Computed values

[DFT (PBEsol)] In2AlN2As (space group Pm), +1.6% biaxial strain in the (010) plane: lattice constant a = 6.458 Å, lattice constant b = 3.486 Å, lattice constant c = 9.175 Å, density = 5.792 g/cm³, mean distance to the nearest neighbour = 2.136 Å, shortest distance from N to its first shell of neighbours = 1.917 Å
[r2SCAN meta-GGA] orthorhombic PtIrW2 (space group Pmm2): lattice constant a = 2.758 Å, lattice constant b = 4.471 Å, lattice constant c = 4.900 Å, density = 20.75 g/cm³, mean distance to the nearest neighbour = 2.743 Å, shortest distance from Pt to its first shell of neighbours = 2.744 Å
[DFT (PBEsol)] α-MoB: lattice constant a = 3.104 Å, lattice constant c = 16.90 Å, density = 8.711 g/cm³, mean distance to the nearest neighbour = 2.084 Å, shortest distance from Mo to its first shell of neighbours = 2.303 Å, longest distance from Mo to its first shell of neighbours = 2.493 Å; vs measured: a = 3.105 Å (MoB type, tetragonal), density 8.8 g/cm³ (α)
[PBE+D3(BJ)] W3TaS4Se4 (space group P3m1), +1.6% biaxial strain in the (0001) plane: lattice constant a = 3.304 Å, lattice constant c = 24.70 Å, density = 8.369 g/cm³, mean distance to the nearest neighbour = 2.487 Å, shortest distance from S to its first shell of neighbours = 2.431 Å, longest distance from S to its first shell of neighbours = 2.452 Å
[PBE+D3(BJ)] rhombohedral FePSe3 (space group R-3), -1.2% biaxial strain in the (0001) plane (remark: doubtful): lattice constant a = 6.086 Å, lattice constant c = 17.43 Å, density = 5.769 g/cm³, mean distance to the nearest neighbour = 2.294 Å, shortest distance from P to its first shell of neighbours = 2.162 Å, longest distance from P to its first shell of neighbours = 2.311 Å
[DFT (PBE)] LaCrGe3 (space group P63/mmc): lattice constant a = 6.208 Å, lattice constant c = 5.759 Å, density = 7.062 g/cm³, mean distance to the nearest neighbour = 2.633 Å; vs measured: a = 6.169, c = 5.752 Å (hexagonal perovskite, 5 K, neutron powder diffraction)
[DFT (PBEsol)] tetragonal NiSi2 (space group I4/mcm): lattice constant a = 5.508 Å, lattice constant c = 4.844 Å, density = 5.192 g/cm³, mean distance to the nearest neighbour = 2.409 Å, shortest distance from Ni to its first shell of neighbours = 2.409 Å, longest distance from Ni to its first shell of neighbours = 2.422 Å; vs measured: NiSi2 (C1 (CaF2 type), Fm-3m): density 4.84 g/cm³
[DFT (PBEsol)] Cs3AuTe (space group P63/mmc), at 4 GPa: lattice constant a = 8.077 Å, lattice constant c = 7.697 Å, density = 5.524 g/cm³, mean distance to the nearest neighbour = 3.438 Å, shortest distance from Cs to its first shell of neighbours = 3.285 Å, longest distance from Cs to its first shell of neighbours = 3.285 Å
[DFT (PBEsol)] In2AlGaSe2Te2, sheet: lattice constant a = 3.999 Å, lattice constant b = 6.944 Å, mean distance to the nearest neighbour = 2.573 Å, height between the outermost atoms = 5.250 Å
[DFT (PBEsol)] 2H-SiC (space group P63mc), +1.5% biaxial strain in the (0001) plane: lattice constant a = 3.122 Å, lattice constant c = 5.032 Å, density = 3.136 g/cm³, mean distance to the nearest neighbour = 1.901 Å, shortest distance from C to its first shell of neighbours = 1.901 Å, longest distance from C to its first shell of neighbours = 1.904 Å; vs measured: unstrained SiC (2H wurtzite, P63mc): density 3.2 g/cm³ (single crystal, X-ray density, X-ray diffraction); unstrained SiC (wurtzite, P63mc): a = 3.076, c = 5.048 Å (298 K)
[DFT (PBEsol)] orthorhombic Ga3PAsSb (space group Imm2), +1.2% uniaxial strain along [001]: lattice constant a = 4.045 Å, lattice constant b = 4.046 Å, lattice constant c = 17.38 Å, density = 5.100 g/cm³, mean distance to the nearest neighbour = 2.459 Å, shortest distance from Sb to its first shell of neighbours = 2.593 Å
[DFT (PBE)] LiAg3Cl4 (space group C2/m): lattice constant a = 12.96 Å, lattice constant b = 3.872 Å, lattice constant c = 6.798 Å, density = 4.671 g/cm³, mean distance to the nearest neighbour = 2.702 Å, β of the conventional cell = 100.1 °